formula	space group	case	method	volume [Å³/atom]	expt.
O'3-sodium nickel oxide	-	-	r2SCAN+U	9.8	volume = 9.98 Å³/atom (diffraction)
Sn<sub>2</sub>In<sub>2</sub>CuAgS<sub>8</sub>	Imm2, no. 44	-	r2SCAN	21.7	-
Ta6ReAu	Pm-3	-	r2SCAN+rVV10	17.2	-
Zr2TiN	R-3m	-	r2SCAN	17.0	-
MgSb<sub>2</sub>	Immm, no. 71	-	r2SCAN+rVV10	25.9	-
InB<sub>15</sub>As<sub>8</sub>P<sub>8</sub>	C2, no. 5	-	r2SCANh	13.3	-
Sc<sub>2</sub>SiSe	Cmcm, no. 63	-	HSE06	19.0	-
Li5Ga4	P-3m1	-	r2SCAN	14.8	-
SnIn<sub>2</sub>Se<sub>4</sub>	C2/m, no. 12	-	r2SCAN+rVV10	26.9	-
erbium oxyselenide	P-3m1, no. 164	-	r2SCAN	16.6	volume = 16.79 Å³/atom (diffraction)
FeVB	P-62m, no. 189	-	r2SCAN	9.5	-
Be<sub>7</sub>Cd<sub>24</sub>BiSe<sub>32</sub>	P-43m, no. 215	-	PBEsol	25.5	-
HoCrO3	Pnma	-	r2SCANh	10.7	-
BiSnCdAs	Cc, no. 9	-	r2SCAN+rVV10	32.3	-
In<sub>2</sub>Ba<sub>3</sub>	C2/c, no. 15	-	r2SCAN+rVV10	41.0	-
NiAs-type BiRh	P6<sub>3</sub>/mmc, no. 194	-	r2SCAN	21.1	volume = 20.55 Å³/atom (diffraction)
PtS2	P-3m1	-	HSE06+D3	17.1	volume = 18.26 Å³/atom (diffraction)
In<sub>15</sub>Pb<sub>8</sub>SbO<sub>40</sub>	Cm, no. 8	-	r2SCAN	15.1	-
AuTa11N12	R32	-	r2SCAN	10.9	-
Co<sub>5</sub>Fe	P-3m1, no. 164	-	r2SCAN+rVV10	11.0	-
BiScO4	I41md	-	HSE06	12.8	-
AuTa<sub>5</sub>S	F-43m, no. 216	-	r2SCAN	17.6	-
TbCuO2	R-3m	-	r2SCAN	15.6	-
Mg<sub>8</sub>TlSb<sub>7</sub>F<sub>40</sub>	P1, no. 1	spin-unpolarized	r2SCAN	13.6	-